Computed values

At the MACE-MPA-0 (machine-learned potential) level, FeCoSi4 (space group R-3m) shows a volume of 13.0 Å³/atom.
Measurements on unstrained YTaO4 (P2/c) find a volume of 12.25 Å³/atom (diffraction). At the PET-OMAD-S (machine-learned potential) level, M'-YTaO4 (space group P2/c) (+0.5% uniaxial strain along [010]) shows a volume of 12.1 Å³/atom.
According to DFT (PBEsol), tetragonal ordered InSb0.25As0.5P0.25 (space group No. 111) has a volume of 29.0 Å³/atom.
At the DFT (PBE) level, orthorhombic Ge5 Lu2 Ni1 Rh2 (space group No. 72) shows a volume of 17.3 Å³/atom.
As measured, CaB2SnO6 (R-3) has a volume of 10.96 Å³/atom (diffraction). At the PET-OMat-S (machine-learned potential) level, dolomite-type CaB2SnO6 shows a volume of 11.4 Å³/atom.
In experiments on unstrained C1 F1 K1 O3 Sr1 (P-6m2), the volume is 16.07 Å³/atom (293 K, diffraction). At the PET-MAD-S 1.6 (machine-learned potential) level, hexagonal C1 F1 K1 O3 Sr1 (space group No. 187) (+1% equibiaxial strain in (11-20)) shows a volume of 16.2 Å³/atom.
At the rev-vdW-DF2 level, trigonal Mo1 Te4 Ti1 (space group No. 164) (-3% equibiaxial strain in (0001)) shows a volume of 25.2 Å³/atom.
Experiment gives Na (P63/mmc) a volume of 37.81 Å³/atom (5 K, diffraction). According to DFT (PBEsol), hexagonal Na (space group No. 194) (remark: doubtful) has a volume of 36.3 Å³/atom.
At the MACE-MPA-0 (machine-learned potential) level, monoclinic ordered Ge0.25Si0.75O2 (space group No. 5) shows a volume of 15.7 Å³/atom.
According to MACE-MPA-0 (machine-learned potential), hexagonal Ag4 Al5 Cu1 (space group No. 187) has a volume of 16.2 Å³/atom.
According to DFT-LDA, orthorhombic Ag1 Bi1 F4 (space group No. 65) has a volume of 16.7 Å³/atom.
Experiment gives unstrained Mn1 Rh1 (Pm-3m) a volume of 14.20 Å³/atom (diffraction). At the DFT (r2SCAN) level, cubic Mn1 Rh1 (space group No. 221) (+2% equibiaxial strain in (001)) shows a volume of 14.3 Å³/atom.